Computed values

orthorhombic MgO5V2 (Cmcm, No. 63), cadmium-on-vanadium substitution (Cd(V)), 12.5% Cd by PBEsol => computed widest gap near the Fermi level 1.046 eV, computed gap between filled and empty levels 0.000 eV
cubic SrTiO3 (Pm-3m), Ba substituting for Sr, 1 in 8 by rSCAN => computed widest gap near the Fermi level 2.224 eV, computed gap between filled and empty levels 2.224 eV [measured: undoped SrTiO3 (Pm-3m): band gap = 3.2 eV (298 K)]
cubic Bi12O20Sn (I23, No. 197) by r2SCAN => computed widest gap near the Fermi level 2.854 eV, computed gap between filled and empty levels 2.854 eV [measured: band gap = 2.86 eV (powder, 295 K, diffuse reflectance)]
Ag2ZnAlF7 (Imma), Cd substituting for Ag (8-fold site), 1 in 8 by HSE06 => computed widest gap near the Fermi level 3.308 eV, computed gap between filled and empty levels 0.000 eV
monoclinic Cd5PbS2Se4 (Cm, No. 8), neutral interstitial lead (Pb(i)), 36-atom cell by GW (G₀W₀@r²SCAN) => computed widest gap near the Fermi level 1.218 eV, computed gap between filled and empty levels 1.218 eV
orthorhombic perovskite lanthanum indium oxide, yttrium-on-indium substitution (Y(In)), 1 in 8 by DD-PBE0+SOC => computed widest gap near the Fermi level 5.133 eV, computed gap between filled and empty levels 5.133 eV
tetragonal magnesium indium selenide (MgIn2Se4) (P-42m, No. 111) by r²SCAN50 => computed widest gap near the Fermi level 4.365 eV, computed gap between filled and empty levels 4.365 eV
orthorhombic B2NbO6Rb (Pmn2_1, No. 31), tantalum-on-niobium substitution (Ta(Nb)), 1 in 4 by DD-RSH-CAM => computed widest gap near the Fermi level 6.641 eV, computed gap between filled and empty levels 6.641 eV
hexagonal RbTe (P-62m, No. 189), phosphorus-on-tellurium substitution (P(Te)) (site 2 of 2), 1 in 18 by DSH (remark: doubtful: the cells may differ in a second way, such as a distortion that only some of them made, so their differences needn't come from the stated change) => computed widest gap near the Fermi level 0.503 eV, computed gap between filled and empty levels 0.503 eV, net spin moment of the cell 1 μB, largest spin moment on one atom 0.304 μB
monoclinic AsIn6P5 (Pm, No. 6), silicon-on-phosphorus substitution (Si(P)) (site 2 of 5), 1 in 10 by r2SCAN => computed widest gap near the Fermi level 0.597 eV, computed gap between filled and empty levels 0.000 eV
Ba2TiOF6 (Cc) by DD-RSH-CAM => computed widest gap near the Fermi level 8.383 eV, computed gap between filled and empty levels 8.383 eV
orthorhombic AsPSnZn (I2_12_12_1, No. 24), lead-on-tin substitution (Pb(Sn)), 25% Pb by DD-r²SCANH => computed widest gap near the Fermi level 0.756 eV, computed gap between filled and empty levels 0.756 eV
trigonal Bi4GeTe7 (P-3m1, No. 164), selenium-on-tellurium substitution (Se(Te)) (site 3 of 4), 1 in 21 by HISS => computed widest gap near the Fermi level 1.027 eV, computed gap between filled and empty levels 1.027 eV [measured: undoped Bi4GeTe7 (P-3m1): band gap = 0.21 eV (powder, temperature dependence of resistivity in the intrinsic region)]
orthorhombic Ag3PSe4 (Pmn2_1, No. 31) by DD-PBE0 => computed widest gap near the Fermi level 1.230 eV, computed gap between filled and empty levels 1.230 eV
ordered NiSe1.5S0.5, 2D sheet by HSE06 => computed widest gap near the Fermi level 0.498 eV, computed gap between filled and empty levels 0.498 eV
delafossite CuGaO2 (R-3m), Rh substituting for Cu, 14.3% Rh by ωB97X (remark: doubtful) => computed widest gap near the Fermi level 5.941 eV [measured: undoped CuGaO2 (R-3m): band gap = 2.55 eV (powder, optical absorption)]